Calculated properties

As measured, MgAl2O4 (Fd-3m) has a formation enthalpy of -2310.4 kJ/mol (298 K). Within DFT-HSE06, MgAl2O4 spinel (space group Fd-3m) is found to have a formation energy of -3.10 eV per atom.
Within DFT-r2SCAN, Ni19Ge12 (space group C2, No. 5) is found to have a formation energy of -0.27 eV per atom.
KMgBi (space group P4/nmm) was studied in DFT-r2SCAN, where its formation energy equals -0.63 eV per atom.
In the lab, Mo2Hf (Fd-3m) shows a formation enthalpy of -19.2 kJ/mol (powder, high-temperature direct synthesis calorimetry). Mo2Hf (space group P63/mmc, No. 194) was studied in r2SCAN+rVV10, where its formation energy equals -0.14 eV per atom.